First-principles data

formula, space group, system, method, bulk modulus [GPa], measured
Ta2Mo, Fmmm, -, PET-OMAD-S (machine-learned potential), 198, -
SnGe7Pb4, Cm, -, PET-MAD-S 1.6 (machine-learned potential), 48, -
Si3C2Ge, P3m1, -, PET-MAD-S 1.6 (machine-learned potential), 148, -
LaNiAl2, Cmmm, -, SevenNet-l3i5 (machine-learned potential), 79, -
Ni2SiGe, Pmc2_1, -, SevenNet-0 (machine-learned potential), 148, -
Ga5BN4P2, P3m1, -, PET-OMAD-S (machine-learned potential), 146, -
ZnHgSeTe, P3m1, -, GGA-PBE, 42, -
body-centered cubic tantalum, -, -, GGA-PBE, 197, bulk modulus = 200 GPa
scandium antimonide, P6_3/mmc, -, GGA-PBE, 49, "ScSb (Fm-3m): bulk modulus = 58 GPa (powder, synchrotron X-ray diffraction under pressure)"
WIr3O8, Cmmm, -, MACE-MPA-0 (machine-learned potential), 248, -
Zn2NiO3, P-3m1, -, rigid-ion Morse (force field), 192, -
silicon-I, -, -, r²SCAN, 97, bulk modulus = 98 GPa (diamond)
Mg2AsBr, R3m, -, MACE-MPA-0 (machine-learned potential), 30, -
La2Au4AgPb, R-3m, -, MACE-MPA-0 (machine-learned potential), 67, -
Li2VNbO6, R3, -, PET-OMAD-S (machine-learned potential), 107, -
Li2H6SeSO10, P1, -, MACE-MPA-0 (machine-learned potential), 20, -
KPdF3, Pm-3m, -, GGA-PBEsol, 79, -
Cu2In2SSe3, C2, -, PET-OMAD-S (machine-learned potential), 63, -
CdHgSSe, Pmm2, -, LDA, 62, -
Hg2SeTe, R3m, -, PET-OMat-S (machine-learned potential), 36, -
bismuth ferrite, R3c, at 5 GPa, CHGNet 0.3.0 (machine-learned potential), 102, "BiFeO3 (R3c) at ambient pressure: bulk modulus = 100 GPa (powder, synchrotron XRD in a diamond anvil cell at room temperature)"
LiBiZr2O6, R3, -, MACE-MPA-0 (machine-learned potential), 82, -
Pb3Ge5, Pm, -, GGA-PBE, 40, -
Ga2AlP3, P3m1, -, PET-MAD-S 1.6+D3(BJ) (machine-learned potential), 82, -